First-principles data

Pb₂SnS₃ (#164) | GGA-PBEsol (remark: doubtful) | elastic constant C44: 52.32 GPa | Poisson's ratio (Hill average): 0.266 | longitudinal speed of sound in a polycrystal: 3.887 km/s | transverse speed of sound in a polycrystal: 2.194 km/s | elastic Debye temperature: 248.6 K
Li (Im-3m) | GGA-PBEsol | elastic constant C44: 10.72 GPa | Poisson's ratio (Hill average): 0.359 [measured: C44 10.8 GPa (single crystal), Poisson's ratio 0.359 (bcc)]
W₅B₂Si (#140) | SevenNet-l3i5 (machine-learned potential) | elastic constant C44: 146.8 GPa | Poisson's ratio (Hill average): 0.362 | longitudinal speed of sound in a polycrystal: 5.478 km/s | transverse speed of sound in a polycrystal: 2.546 km/s | elastic Debye temperature: 363.9 K [measured: Debye temperature 470 K (calorimetric, low-temperature heat capacity)]
In₃Al₂NP₄ (#160) | PET-OMat-S (machine-learned potential) | elastic constant C44: 32.48 GPa